Simulation summary

We ran r2SCAN+rVV10, without spin-orbit coupling, averaged at 300 K, over all directions on LiLuS2 (R-3m, no. 166) and found that its average effective mass of holes is 0.89 m0.
When Li3GaF6 (R3) is calculated with r2SCAN+rVV10, the average volume per atom is 9.5 Å³/atom. Experiment gives Li3GaF6 (C2/c) a volume of 10.22 Å³/atom (293 K, diffraction).
We ran r2SCAN+rVV10 on InZr4Te8 (R-3m, no. 166) and found that its enthalpy of formation is -0.95 eV atom⁻¹.
We ran r²SCAN on Y2Ti3O9 (Pnma, no. 62) and found that its modulus of rigidity is 101 GPa and its Young's modulus (Y) is 256 GPa.
We ran RPBE on the (10-10) AlIr2O6 surface (P321, no. 150) and found that its DFT-RPBE adsorption energy E_ads of O is 1.94 eV, its DFT-RPBE adsorption energy E_ads of Cl is 0.00 eV and its RPBE adsorption energy difference E_ads(O) − E_ads(Cl) is 1.94 eV.
When AgGe2Si21O48 (P1, no. 1) is calculated with r²SCAN (remark: the magnetic order is undecided), the magnetic moment per atom is 0.04 μB/atom.
We ran r²SCAN on Ni2Co3O8 (Imm2, no. 44) and found that its modulus of rigidity is 76 GPa and its Young's modulus (Y) is 200 GPa.
We ran r²SCAN on V12Al3C8 (P63/mcm, no. 193) and found that its elongation of the Wulff shape is 1.1, its flatness of the Wulff polyhedron is 1, its dominant facet family's share of the equilibrium crystal shape (ECS) area is 42 %, its area-weighted mean surface energy from the Wulff construction is 2.58 J/m², its formation energy ΔEf for a 5 nm crystallite is -0.412 eV atom⁻¹ and its Wulff shape sphericity Ψ is 0.93.
When Y2O2(O2) (C2/m, no. 12) is calculated with HSE06, the min[E_CB2(k) − E_CB1(k)] for k near the CBM (HSE06, up to 5 eV) is 0.46 eV.
We ran HSE06+D3 on LiGaGe-type LiBeSb and found that its average volume per atom is 15.6 Å³/atom. Experimentally, LiBeSb (P63mc) has a volume of 16.78 Å³/atom (diffraction).
We ran r2SCAN+rVV10 on the (110) surface of CaNb2O6 (Pbcn) and found that its surface formation energy is 1.20 J/m².
We ran r²SCAN on Sc2Zr3N4 (P-3m1, no. 164) (remark: the magnetic order is undecided) and found that its highest magnetic moment on any atom is 0.06 Bohr magnetons, its saturation magnetic polarisation Js is 0.04 T and its Fermi-level spin polarization magnitude is 30 %.
We ran r²SCAN on the (11-1) AgBi3S5 surface (C2/m, no. 12) and found that its ionisation energy is 5.13 eV.
We ran r²SCAN on the (010) Mg2HgTe3 surface (Cc, no. 9) and found that its E_ads of H2O (r2SCAN) is -1.06 eV.
We ran HSE06 on BaMg2O3 (C2/m, no. 12) and found that its calculated direct band gap is 3.92 eV.
When Cr2NbO8 (C2/m, no. 12) is calculated with r2SCAN+rVV10, the enthalpy of formation is -2.11 eV atom⁻¹.
We ran r²SCAN on Zr10Al3Sb3 (Fmm2, no. 42) and found that its mass density is 6.51 g/cm3, its cohesive energy Ec is 5.25 eV atom⁻¹ and its total density of states (TDOS) at EF is 0.60 per eV per atom.
When MgHf2O5 (Cmcm) is calculated with HSE06, the n-type Fermi surface complexity factor Nv*K* from HSE06 is 1, the HSE06 electron effective mass along the lightest direction is 0.47 m0, the maximum eigenvalue of the electron effective mass tensor at the HSE06 level is 0.52 m0, the minimum vertical separation between the two lowest conduction bands near the CBM (HSE06) is 0.37 eV, the assured electron complexity factor (HSE06) is 1 and the assured HSE06 electron DOS effective mass is 0.49 m0.
When SrMg2Ag (Cmcm, no. 63) is calculated with r²SCAN, the modulus of rigidity is 17 GPa and the Young's modulus (Y) is 44 GPa.
When arsenic telluride (C2/m, no. 12) is calculated with HSE06+D3, the calculated direct band gap is 0.77 eV, the calculated energy gap including spin-orbit interaction is 0.39 eV, the mass density is 6.66 g/cm3 and the E_compound − E_competing phases is -7 meV/atom. In the lab, it shows a band gap of 1.0 eV (298 K) and a density of 6.25 g/cm³ (monoclinic).
We ran r2SCAN+D4 on the (001) AgHgBr3 surface (P21/m, no. 11) and found that its surface formation energy is 0.18 J/m².
We ran r2SCAN+rVV10, against HSE06's band edges on Cu on Cd's site in CdZn2Se3 (Cc) and found that its acceptor ionisation energy (EA − EV) is 1.03 eV and its deepest defect transition level, from the nearer of the VBM and CBM is 1.03 eV.
When titanium monoboride (Cmcm, no. 63) is calculated with r²SCAN, the magnetic moment per atom is 0.00 μB/atom.
We ran r²SCAN on Ho4Ni10Ga21 (C2/m) and found that its enthalpy of formation is -0.54 eV atom⁻¹.
When magnesium acetylide (P42/mnm, no. 136) is calculated with r²SCAN, the calculated band-gap energy is 2.90 eV.
When the (112) surface of MoRhP (Pnma) is calculated with r²SCAN, the work function is 4.58 eV.
When TiTa3C4 (Pm-3m, no. 221) is calculated with r²SCAN, the average volume per atom is 10.9 Å³/atom.
We ran r²SCAN on Co5Ni (P-62m, no. 189) and found that its bulk modulus B0 is 229 GPa.
We ran r2SCAN+rVV10 on Y3Pd2 (R-3, no. 148) and found that its modulus of rigidity is 10 GPa and its Young's modulus (Y) is 28 GPa.
When the (111) surface of Ca2PbO4 (Pbam) is calculated with band alignment in G0W0 (on r2SCAN's bands), the IP (G0W0) is 6.36 eV and the EA (G0W0, most stable surface) is 3.20 eV.
When NaGdPd6O8 (Pm-3, no. 200) is calculated with r²SCAN (remark: the magnetic order is undecided), the highest magnetic moment on any atom is 6.89 Bohr magnetons, the saturation magnetic polarisation Js is 0.43 T, the Fermi-level spin polarization magnitude is 1 % and the energy of the lowest non-ferromagnetic order relative to the ferromagnetic state is -1 meV per magnetic atom.
We ran RPBE on the (100) δ-titanium nitride surface (remark: on (100), O next to Ti, H to N and Ti) and found that its activation barrier Ea for dissociating gaseous H2O on the surface, calculated with the RPBE functional is 0.22 eV, its dissociation barrier of adsorbed H2O (RPBE) is 0.43 eV and its ETS for H2O dissociation in RPBE is 0.22 eV.